We ran DFT-PBE on H2 Hf2 Pd1 [I4/mmm] (-1.5% biaxial strain in the (001) plane) and found that its lattice parameter along the a axis is 3.158 Å, its unit cell dimension c is 12.54 Å, its density ρ is 12.37 g/cm³, its avg. NN distance r$_{NN}$ is 2.229 Å, its shortest bond length from Hf to its first coordination sphere is 2.071 Å and its largest Hf–ligand distance in the first coordination shell is 2.071 Å.

When Ag2 In1 La1 [Fm$\bar{3}$m] (+3% biaxial strain in the (110) plane) is calculated with vdW-DF-C09, the volume is 23.2 Å³/atom. Measurements on unstrained Ag2 In1 La1 (Fm-3m) find a volume of 22.90 Å³/atom (diffraction).

When KHV2O6 [R3] is calculated with vdW-DF-C09, the heat of formation is -2.20 eV per atom.

When Zn2SSe [R-3m] is calculated with DFT-PBE, the DOS within ~0.2 eV of E$_F$ is 0.217 states/eV per atom and the mean carrier speed at the Fermi energy is 3.865 10⁵ m/s.